At the HISS level, RuPdGa2 [Fm-3m] shows an average DOS within approximately ±0.2 eV of the Fermi level of 0.300 states/eV per atom, a ⟨v_F⟩ of 6.094 10⁵ m/s, a shear modulus (VRH average) of 71.94 GPa, a modulus of elasticity (Hill average) of 193.4 GPa, an elastic stiffness c11 of 281.2 GPa and an elastic stiffness c12 of 169.5 GPa.

At the SOGGA11 level, TiWNb2C4 [Cm, #8] shows an average DOS within approximately ±0.2 eV of the Fermi level of 0.736 states/eV per atom.

According to HSE, Pt2MoW [Pmm2, #25] has an average DOS within approximately ±0.2 eV of the Fermi level of 0.410 states/eV per atom and a ⟨v_F⟩ of 5.438 10⁵ m/s.

At the optPBE-vdW level, Sc2GeTe [P63/mmc, #194] (+3.6% uniaxial strain along [11-20]) shows an average DOS within approximately ±0.2 eV of the Fermi level of 0.199 states/eV per atom, an E_strain of 8.091 meV/atom and a uniaxial tensile stress (negative in compression) of 3.117 GPa.

According to GGA-PBEsol, GeCu3 [P63/mmc, #194] has an average DOS within approximately ±0.2 eV of the Fermi level of 0.279 states/eV per atom.

At the HSE level, TiPtPd2 [Cmcm] (on the lattice of TiPtNi2) shows an average DOS within approximately ±0.2 eV of the Fermi level of 0.221 states/eV per atom.

According to DFT-LDA, FeC2N2S2 [C2/m] (-0.75% uniaxial strain along [100]) (remark: not the ground state) has an average DOS within approximately ±0.2 eV of the Fermi level of 0.630 states/eV per atom, a spin polarisation in the vicinity of the Fermi level of -72.35 % and a highest spin moment of any atom of 3.329 Bohr magnetons. Experimentally, unstrained FeC2N2S2 (C2/m) has an ordered moment of 4.95 μB (for Fe, 10 K, neutron powder diffraction).

According to HSE, Zr2CN [I41/amd, #141] (on the lattice of Ti2CN) has an average DOS within approximately ±0.2 eV of the Fermi level of 0.160 states/eV per atom.